crystal  symmetry  system  theory  remark  result  experiment
monoclinic NaCu₃F₇  C2/c  (010) plane strained biaxially by -3%  PET-OMat-S (machine-learned potential)  -  energy relative to the unstrained cell 9.633 meV/atom; mean in-plane stress, positive in tension -4.207 GPa  -
tetragonal LaMn₉Si₄  I4/mcm  -  DFT-PBE  -  net magnetic moment 0.5 μB/atom  -
monoclinic MgZn₃Sn₂Si₂N₈  C2  uniaxial ε_[100] = +2.4%, ε⊥ = 0  PET-OMAD-S+D3(BJ) (machine-learned potential)  -  energy relative to the unstrained cell 5.801 meV/atom; uniaxial stress, positive in tension 6.522 GPa  -
rutile TiO2  P42/mnm  -  DFT-PBEsol  doubtful  static dielectric constant 441  static permittivity 85 (rutile, ceramic, 99.5% TiO2)
trigonal ordered Hg₀.₂₅Zn₀.₇₅S  P3m1  -  MACE-MPA-0 (machine-learned potential)  without LO-TO splitting  highest zone-center phonon frequency 315 cm-1  -
tetragonal MgSn₃O₄  P4mm  -  DFT (LDA)  -  volume 17 Å³/atom  -
hexagonal Ti₃SeS₂  P6̄m2  -  DFT-PBEsol  -  formation energy -1.5 eV/atom  -
monoclinic Li₆SiMoO₈  Pm  (001) plane strained biaxially by -1.5%  DFT-PBE  -  volume 11 Å³/atom  -
cubic chromium (Cr)  I4̄3m  -  DFT-PBE  -  density 7.269 g/cm³; mean distance to the nearest neighbour 2.373 Å; lattice constant a 8.832 Å; mean distance from the Cr site to its first shell of neighbours 2.615 Å  density 7.507 g/cm³ (γ, α-Mn type, 293 K, X-ray density), a = 8.735 Å (A12 (αMn type))
MgCdZn2O4  C2  C2 order  DFT (LDA)  -  volume 13 Å³/atom  -
Sn3CdO4  P4mm  -  PBE0@PBE  -  computed smallest direct gap 2.541 eV  -
δ-hafnium nitride  -  -  revPBE  without LO-TO splitting  highest zone-center phonon frequency 476 cm-1  -
Cd2SSe  R-3m  -  DFT-PBEsol  -  volume 21 Å³/atom  -
cubic chromium nitride  -  -  WC  not the ground state  density of states within about 0.2 eV of the Fermi level 1.158 states/eV per atom; mean Fermi velocity 2.503 10⁵ m/s; spin polarisation near the Fermi level 55.52 %; largest spin moment on one atom 1.712 μB  ordered moment 2.4 μB (for Cr, in the orthorhombic phase below the Néel point, by neutron diffraction)
In3GaN3As  Pm  -2.4% uniaxial strain along [100]  PET-MAD-S 1.6 (machine-learned potential)  -  energy relative to the unstrained cell 5.242 meV/atom; uniaxial stress, positive in tension -4.102 GPa  -
Sb₃GaSe₄Te₂  -  sheet, in-plane strain: +6%, biaxial  WC  -  computed band gap 0.4 eV  -